Computed values

Ni7Rh (#225) was studied in WC, where its electronic density of states near the Fermi level (within about 0.2 eV) equals 1.670 states/eV per atom, its DOS spin polarization near E_F equals -60.75 % and its largest local magnetic moment (spin contribution) equals 0.798 μ_B.
Within r2SCAN, Al5Ni2Ru3 (#10) (ε_biax = +1.5% in the (001) plane, all other strains zero) is found to have an electronic density of states near the Fermi level (within about 0.2 eV) of 0.226 states/eV per atom, a strain energy of 7.784 meV atom⁻¹ and an average in-plane normal stress (+ tensile, − compressive) of 6.580 GPa.
Pd2Ni7 (#162) was studied in PBEsol, where its electronic density of states near the Fermi level (within about 0.2 eV) equals 1.663 states/eV per atom, its DOS spin polarization near E_F equals -80.09 % and its largest local magnetic moment (spin contribution) equals 0.752 μ_B.
Ni2FeTa (#123) was studied in r2SCAN+rVV10, where its electronic density of states near the Fermi level (within about 0.2 eV) equals 0.428 states/eV per atom, its average Fermi velocity equals 2.567 10⁵ m/s, its DOS spin polarization near E_F equals -88.93 % and its largest local magnetic moment (spin contribution) equals 1.467 μ_B.
Within AM05, Ga4Cr3Mn (#123) is found to have an electronic density of states near the Fermi level (within about 0.2 eV) of 0.680 states/eV per atom, a DOS spin polarization near E_F of -48.27 % and a largest local magnetic moment (spin contribution) of 2.452 μ_B.
Within PBEsol, NiRu7 (#225) (remark: doubtful) is found to have an electronic density of states near the Fermi level (within about 0.2 eV) of 0.982 states/eV per atom.
Within v2-sregTM, Ga3BN3P (#8) (at 9 GPa) is found to have an electronic density of states near the Fermi level (within about 0.2 eV) of 0.024 states/eV per atom.
Bi (I4/mmm) was studied in rVV10 (remark: doubtful), where its electronic density of states near the Fermi level (within about 0.2 eV) equals 0.698 states/eV per atom and its average Fermi velocity equals 12.76 10⁵ m/s.
Within BEEF-vdW, GaMg (#12) (ε = +1.6% along [001], all other strain components zero) is found to have an electronic density of states near the Fermi level (within about 0.2 eV) of 0.401 states/eV per atom and an average Fermi velocity of 10.42 10⁵ m/s.
Within SCAN+rVV10, SnSi3CGe3 (#156) is found to have an electronic density of states near the Fermi level (within about 0.2 eV) of 0.036 states/eV per atom.
Within PBEsol, PtSi4 (#68) (at 7.5 GPa) is found to have an electronic density of states near the Fermi level (within about 0.2 eV) of 0.110 states/eV per atom.
Within r2SCAN, Ni3Co4Pt (#156) is found to have an electronic density of states near the Fermi level (within about 0.2 eV) of 0.990 states/eV per atom, a DOS spin polarization near E_F of -71.37 %, an arithmetic mean of the Voigt and Reuss shear moduli of 94.47 GPa, a VRH Young's modulus of 247.4 GPa, a C11 of 379.9 GPa and a C12 of 162.9 GPa.
Within PBEsol, GaMnRh2 (#225) is found to have an electronic density of states near the Fermi level (within about 0.2 eV) of 0.612 states/eV per atom, an average Fermi velocity of 2.201 10⁵ m/s, a DOS spin polarization near E_F of 86.54 % and a largest local magnetic moment (spin contribution) of 3.288 μ_B.
Ge7Si2C (R3m) (at 12 GPa) was studied in GFN1-xTB (tight binding), where its electronic density of states near the Fermi level (within about 0.2 eV) equals 0.104 states/eV per atom.
NiCoGe2Si2 (#160) was studied in rSCAN, where its electronic density of states near the Fermi level (within about 0.2 eV) equals 0.188 states/eV per atom.
Within WC, Mn4N (#221) (remark: doubtful) is found to have an electronic density of states near the Fermi level (within about 0.2 eV) of 0.953 states/eV per atom, a DOS spin polarization near E_F of 60.09 % and a largest local magnetic moment (spin contribution) of 2.774 μ_B. As measured, it has an ordered moment of 3.85 μB (ε, for Mn, 77 K, Mn I site, neutron diffraction).
Mo2Se (P-3m1) was studied in HSE06, where its electronic density of states near the Fermi level (within about 0.2 eV) equals 0.584 states/eV per atom.
Within LDA, VPd5 (Cmmm) (-0.8% biaxial strain in the (100) plane) is found to have an electronic density of states near the Fermi level (within about 0.2 eV) of 1.002 states/eV per atom, a DOS spin polarization near E_F of 35.10 % and a largest local magnetic moment (spin contribution) of 0.715 μ_B.
Within PBEsol, Co2Cr (#8) (at 8 GPa) is found to have an electronic density of states near the Fermi level (within about 0.2 eV) of 1.271 states/eV per atom, a DOS spin polarization near E_F of 3.74 % and a largest local magnetic moment (spin contribution) of 0.375 μ_B.
ZrHf3CN2 (#160) (+1.5% [11-20] uniaxial strain) was studied in r2SCAN, where its electronic density of states near the Fermi level (within about 0.2 eV) equals 0.397 states/eV per atom.
Zn2VSe4 (I-4) (+2.4% biaxial strain in the (001) plane, other dimensions held) was studied in PBEsol, where its electronic density of states near the Fermi level (within about 0.2 eV) equals 0.393 states/eV per atom, its DOS spin polarization near E_F equals 99.59 %, its largest local magnetic moment (spin contribution) equals 1.077 μ_B, its strain energy equals 5.734 meV atom⁻¹ and its average in-plane normal stress (+ tensile, − compressive) equals 1.658 GPa.
Sn2HfTe6 (#12) was studied in rev-vdW-DF2 (remark: doubtful), where its electronic density of states near the Fermi level (within about 0.2 eV) equals 0.624 states/eV per atom.
Within TASK, FeRh4 (#166) (at 4 GPa) is found to have an electronic density of states near the Fermi level (within about 0.2 eV) of 1.142 states/eV per atom.
Within r2SCAN, Zn2LaAuTe4 (P2/m) (remark: doubtful: the cell's symmetry or starting geometry may have kept it from a lower structure) is found to have an electronic density of states near the Fermi level (within about 0.2 eV) of 0.097 states/eV per atom.
Within r2SCAN, Lu3HfN4 (Cmmm) (on the lattice of Y3HfN4) is found to have an electronic density of states near the Fermi level (within about 0.2 eV) of 0.134 states/eV per atom.
CdGeAs2 (#115) was studied in HSE06, where its electronic density of states near the Fermi level (within about 0.2 eV) equals 0.043 states/eV per atom.
Sr3PtIn3Sn2 (P-62m) (-1% uniaxial strain along [0001]) was studied in mBEEF, where its electronic density of states near the Fermi level (within about 0.2 eV) equals 0.368 states/eV per atom.
Within HSE12s, Mo5Ti2 (#139) is found to have an electronic density of states near the Fermi level (within about 0.2 eV) of 0.726 states/eV per atom.
PdTaTe4 (#8) (at the lattice parameters of VPdTe4) was studied in r2SCAN+rVV10, where its electronic density of states near the Fermi level (within about 0.2 eV) equals 0.495 states/eV per atom.
NiMnCoFe3 (#99) (-0.8% (001) biaxial strain) was studied in rMS-RPBEl, where its electronic density of states near the Fermi level (within about 0.2 eV) equals 0.966 states/eV per atom, its DOS spin polarization near E_F equals -37.25 % and its largest local magnetic moment (spin contribution) equals 2.905 μ_B.
NdAgIn3 (I4mm) was studied in HSE06, where its electronic density of states near the Fermi level (within about 0.2 eV) equals 0.227 states/eV per atom, its DOS spin polarization near E_F equals 10.08 % and its largest local magnetic moment (spin contribution) equals 3.097 μ_B.
Mn3Ga (P63/mmc) was studied in LDA (remark: not the ground state), where its electronic density of states near the Fermi level (within about 0.2 eV) equals 1.458 states/eV per atom, its DOS spin polarization near E_F equals 44.26 %, its largest local magnetic moment (spin contribution) equals 0.762 μ_B, its E_MAE (easy axis > 0) equals -0.165 meV atom⁻¹, its magneto-crystalline anisotropy energy (MAE) per volume (positive values favour an easy axis) equals -2.398 MJ/m³ and its local orbital moment on the most magnetic species equals 0.006 μ_B. In the lab, Mn3Ga (D0_22, I4/mmm) shows a magnetic anisotropy constant of 1 MJ/m³ (298 K). In the lab, Mn3Ga (I4/mmm) shows an ordered moment of 2 μB (powder, for Mn, neutron diffraction).